When Na₂CoS₂ [#72] is calculated with hybrid DFT (HSE06), the ε<sub>inf</sub> is 4.29, the index of refraction (n) is 2.07, the birefringence Δn is 0.303, the reflectance in the transparent region below the gap is 0.122 and the high-frequency polarizability α<sub>∞</sub> is 12.6 Å³ per formula unit.
We ran hybrid DFT (HSE06) on olivine-type GeNaO<sub>4</sub>Y and found that its ε<sub>inf</sub> is 2.95, its index of refraction (n) is 1.72, its birefringence Δn is 0.037, its reflectance in the transparent region below the gap is 0.070 and its high-frequency polarizability α<sub>∞</sub> is 9.08 Å³ per formula unit.
When monoclinic CsHO<sub>4</sub>S is calculated with hybrid DFT (HSE06), the ε<sub>inf</sub> is 2.23, the index of refraction (n) is 1.49, the birefringence Δn is 0.040, the reflectance in the transparent region below the gap is 0.039 and the high-frequency polarizability α<sub>∞</sub> is 8.00 Å³ per formula unit.
We ran r²SCAN and r²SCAN+rVV10 on Cs<sub>2</sub>Ni<sub>3</sub>Se<sub>4</sub> [Fmmm, No. 69] and found that its ε<sub>inf</sub> is 7.04, its ε<sub>0</sub> − ε<sub>∞</sub> is 2.03, its index of refraction (n) is 2.65, its birefringence Δn is 0.671, its reflectance in the transparent region below the gap is 0.205 and its high-frequency polarizability α<sub>∞</sub> is 37.3 Å³ per formula unit.
We ran hybrid DFT (HSE06) on Ag2Ga2Te3Se [C2] and found that its ε<sub>inf</sub> is 8.41, its index of refraction (n) is 2.90, its birefringence Δn is 0.011, its reflectance in the transparent region below the gap is 0.237 and its high-frequency polarizability α<sub>∞</sub> is 39.0 Å³ per formula unit.
We ran DFT (r2SCAN) on F<sub>3</sub>Y [Cmcm, No. 63] and found that its ε<sub>inf</sub> is 2.57, its ε<sub>0</sub> − ε<sub>∞</sub> is 6.95, its index of refraction (n) is 1.60, its birefringence Δn is 0.071, its reflectance in the transparent region below the gap is 0.054 and its high-frequency polarizability α<sub>∞</sub> is 3.92 Å³ per formula unit. Experimentally, F3Y (Pnma) has an electronic permittivity of 2.289 (along a, 295 K, polarized infrared reflectance) and a refractive index of 1.46 (at 2500 nm).
We ran hybrid DFT (HSE06) on Co<sub>3</sub>MnS<sub>4</sub> [P-43m, No. 215] and found that its ε<sub>inf</sub> is 6.63, its index of refraction (n) is 2.58, its birefringence Δn is 0.000, its reflectance in the transparent region below the gap is 0.194 and its high-frequency polarizability α<sub>∞</sub> is 24.1 Å³ per formula unit.
When Sr2CaTeO6 [P21/c] is calculated with hybrid DFT (HSE06), the ε<sub>inf</sub> is 3.31, the index of refraction (n) is 1.82, the birefringence Δn is 0.009, the reflectance in the transparent region below the gap is 0.085 and the high-frequency polarizability α<sub>∞</sub> is 14.5 Å³ per formula unit.
We ran r²SCAN+U and HSE06 on Cl<sub>2</sub>CoO<sub>2</sub>Sr<sub>2</sub> [I4/mmm, No. 139] and found that its ε<sub>inf</sub> is 3.51, its ε<sub>0</sub> − ε<sub>∞</sub> is 7.10, its index of refraction (n) is 1.87, its birefringence Δn is 0.038, its reflectance in the transparent region below the gap is 0.093 and its high-frequency polarizability α<sub>∞</sub> is 13.6 Å³ per formula unit.
When OSeTe [P2<sub>1</sub>/m, No. 11] is calculated with r²SCAN and r²SCAN+rVV10 (remark: has imaginary modes), the ε<sub>inf</sub> is 9.84, the index of refraction (n) is 3.14, the birefringence Δn is 1.334, the reflectance in the transparent region below the gap is 0.267, the high-frequency polarizability α<sub>∞</sub> is 11.0 Å³ per formula unit and the highest polar LO phonon frequency is 676 cm⁻¹.
We ran hybrid DFT (HSE06) on AuLi<sub>3</sub>S<sub>2</sub> [Ibam, No. 72] and found that its ε<sub>inf</sub> is 4.89, its index of refraction (n) is 2.21, its birefringence Δn is 0.068, its reflectance in the transparent region below the gap is 0.142 and its high-frequency polarizability α<sub>∞</sub> is 13.8 Å³ per formula unit.
We ran hybrid DFT (HSE06) on K<sub>4</sub>O<sub>9</sub>Si<sub>3</sub>Sr [Ama2, No. 40] and found that its ε<sub>inf</sub> is 2.47, its index of refraction (n) is 1.57, its birefringence Δn is 0.003, its reflectance in the transparent region below the gap is 0.049 and its high-frequency polarizability α<sub>∞</sub> is 20.4 Å³ per formula unit.
When BaIn<sub>2</sub>Se<sub>2</sub>Te<sub>2</sub> [Cccm, No. 66] is calculated with hybrid DFT (HSE06), the ε<sub>inf</sub> is 6.39, the index of refraction (n) is 2.53, the birefringence Δn is 0.471, the reflectance in the transparent region below the gap is 0.188 and the high-frequency polarizability α<sub>∞</sub> is 37.3 Å³ per formula unit.
When MoSe<sub>6</sub>Te<sub>2</sub>W<sub>3</sub> [P-6m2, No. 187] is calculated with hybrid DFT (HSE06), the ε<sub>inf</sub> is 12.5, the index of refraction (n) is 3.54, the birefringence Δn is 1.380, the reflectance in the transparent region below the gap is 0.313 and the high-frequency polarizability α<sub>∞</sub> is 49.6 Å³ per formula unit.
When As<sub>2</sub>CaS<sub>4</sub> [P1, No. 1] is calculated with hybrid DFT (HSE06), the ε<sub>inf</sub> is 6.76, the index of refraction (n) is 2.60, the birefringence Δn is 0.593, the reflectance in the transparent region below the gap is 0.197 and the high-frequency polarizability α<sub>∞</sub> is 25.8 Å³ per formula unit.
When Cu<sub>2</sub>O<sub>10</sub>P<sub>2</sub>U [C2/m, No. 12] is calculated with r²SCAN and HSE06, the ε<sub>inf</sub> is 3.14, the ε<sub>0</sub> − ε<sub>∞</sub> is 4.07, the index of refraction (n) is 1.77, the birefringence Δn is 0.099, the reflectance in the transparent region below the gap is 0.078 and the high-frequency polarizability α<sub>∞</sub> is 19.5 Å³ per formula unit.
We ran r²SCAN and r²SCAN+rVV10 on S<sub>3</sub>Sb<sub>4</sub>Se<sub>3</sub> [Pmc2<sub>1</sub>, No. 26] and found that its ε<sub>inf</sub> is 13.5, its ε<sub>0</sub> − ε<sub>∞</sub> is 66.7, its index of refraction (n) is 3.68, its birefringence Δn is 1.066, its reflectance in the transparent region below the gap is 0.328 and its high-frequency polarizability α<sub>∞</sub> is 49.9 Å³ per formula unit.
We ran r²SCAN and r²SCAN+rVV10 on RbBiSiS4 [P21/c] and found that its ε<sub>inf</sub> is 5.55, its ε<sub>0</sub> − ε<sub>∞</sub> is 16.8, its index of refraction (n) is 2.36, its birefringence Δn is 0.503, its reflectance in the transparent region below the gap is 0.163 and its high-frequency polarizability α<sub>∞</sub> is 26.4 Å³ per formula unit.
When LaO<sub>6</sub>SbTi [P312, No. 149] is calculated with hybrid DFT (HSE06), the ε<sub>inf</sub> is 3.96, the index of refraction (n) is 1.99, the birefringence Δn is 0.151, the reflectance in the transparent region below the gap is 0.110 and the high-frequency polarizability α<sub>∞</sub> is 14.5 Å³ per formula unit.
When As<sub>2</sub>O<sub>4</sub>Pb [P2<sub>1</sub>/c, No. 14] is calculated with DFT (r2SCAN), the ε<sub>inf</sub> is 4.03, the ε<sub>0</sub> − ε<sub>∞</sub> is 5.84, the index of refraction (n) is 2.01, the birefringence Δn is 0.081, the reflectance in the transparent region below the gap is 0.112 and the high-frequency polarizability α<sub>∞</sub> is 14.6 Å³ per formula unit.
When Cu<sub>2</sub>NiO<sub>2</sub> [C2/c, No. 15] is calculated with r²SCAN+U and PBEsol+U, the ε<sub>inf</sub> is 8.34, the ε<sub>0</sub> − ε<sub>∞</sub> is 2.16, the index of refraction (n) is 2.89, the birefringence Δn is 0.139, the reflectance in the transparent region below the gap is 0.236 and the high-frequency polarizability α<sub>∞</sub> is 10.6 Å³ per formula unit.
When Cl<sub>3</sub>EuO<sub>12</sub> [P6<sub>3</sub>/m, No. 176] is calculated with hybrid DFT (HSE06), the ε<sub>inf</sub> is 2.56, the index of refraction (n) is 1.60, the birefringence Δn is 0.057, the reflectance in the transparent region below the gap is 0.053 and the high-frequency polarizability α<sub>∞</sub> is 17.7 Å³ per formula unit.
When CuNb<sub>2</sub>O<sub>6</sub> [P-1, No. 2] is calculated with hybrid DFT (HSE06), the ε<sub>inf</sub> is 4.45, the index of refraction (n) is 2.11, the birefringence Δn is 0.256, the reflectance in the transparent region below the gap is 0.127 and the high-frequency polarizability α<sub>∞</sub> is 14.3 Å³ per formula unit.
We ran r²SCAN+U and HSE06 on LaO<sub>3</sub>V [Imma, No. 74] (remark: has imaginary modes) and found that its ε<sub>inf</sub> is 5.15, its index of refraction (n) is 2.27, its birefringence Δn is 0.148, its reflectance in the transparent region below the gap is 0.151, its high-frequency polarizability α<sub>∞</sub> is 8.39 Å³ per formula unit and its highest polar LO phonon frequency is 734 cm⁻¹.
We ran DFT (r2SCAN) on LaS<sub>3</sub>Y [P2<sub>1</sub>/m, No. 11] and found that its ε<sub>inf</sub> is 6.63, its ε<sub>0</sub> − ε<sub>∞</sub> is 12.7, its index of refraction (n) is 2.57, its birefringence Δn is 0.020, its reflectance in the transparent region below the gap is 0.194 and its high-frequency polarizability α<sub>∞</sub> is 18.6 Å³ per formula unit.
We ran DFT (r2SCAN) on BaO<sub>12</sub>Sr<sub>3</sub>Ti<sub>4</sub> [P4/mmm, No. 123] (remark: has imaginary modes) and found that its ε<sub>inf</sub> is 5.74, its index of refraction (n) is 2.40, its birefringence Δn is 0.002, its reflectance in the transparent region below the gap is 0.169, its high-frequency polarizability α<sub>∞</sub> is 35.5 Å³ per formula unit and its highest polar LO phonon frequency is 779 cm⁻¹.
When Eu<sub>5</sub>O<sub>12</sub>Ru<sub>2</sub> [C2/m, No. 12] is calculated with PBEsol+U, the ε<sub>inf</sub> is 7.38, the index of refraction (n) is 2.72, the birefringence Δn is 1.194, the reflectance in the transparent region below the gap is 0.213, the high-frequency polarizability α<sub>∞</sub> is 42.0 Å³ per formula unit and the highest polar LO phonon frequency is 702 cm⁻¹.
When BiCa<sub>2</sub>O<sub>6</sub>V [Cmc2<sub>1</sub>, No. 36] is calculated with hybrid DFT (HSE06), the ε<sub>inf</sub> is 3.67, the index of refraction (n) is 1.92, the birefringence Δn is 0.156, the reflectance in the transparent region below the gap is 0.099 and the high-frequency polarizability α<sub>∞</sub> is 16.5 Å³ per formula unit.
We ran hybrid DFT (HSE06) on rhombohedral Ca<sub>3</sub>O<sub>5</sub>Si and found that its ε<sub>inf</sub> is 2.94, its index of refraction (n) is 1.71, its birefringence Δn is 0.011, its reflectance in the transparent region below the gap is 0.069 and its high-frequency polarizability α<sub>∞</sub> is 11.3 Å³ per formula unit. Experiment gives Ca3O5Si (R3m) a refractive index of 1.722 (hexagonal, at 589 nm, in the basal plane) and a size of the birefringence of 0.006 (hatrurite, at 589 nm, approximate value, natural mineral).
When YGaTeO6 [P-31c] is calculated with hybrid DFT (HSE06), the ε<sub>inf</sub> is 3.49, the index of refraction (n) is 1.87, the birefringence Δn is 0.078, the reflectance in the transparent region below the gap is 0.092 and the high-frequency polarizability α<sub>∞</sub> is 11.9 Å³ per formula unit.
When Bi<sub>2</sub>O<sub>11</sub>Sr<sub>6</sub> [P1, No. 1] is calculated with DFT (r2SCAN), the ε<sub>inf</sub> is 3.85, the ε<sub>0</sub> − ε<sub>∞</sub> is 9.06, the index of refraction (n) is 1.96, the birefringence Δn is 0.044, the reflectance in the transparent region below the gap is 0.105 and the high-frequency polarizability α<sub>∞</sub> is 36.0 Å³ per formula unit.
When GeS<sub>4</sub>Zn<sub>2</sub> [I-42m, No. 121] is calculated with hybrid DFT (HSE06), the ε<sub>inf</sub> is 5.16, the index of refraction (n) is 2.27, the birefringence Δn is 0.039, the reflectance in the transparent region below the gap is 0.151 and the high-frequency polarizability α<sub>∞</sub> is 20.6 Å³ per formula unit.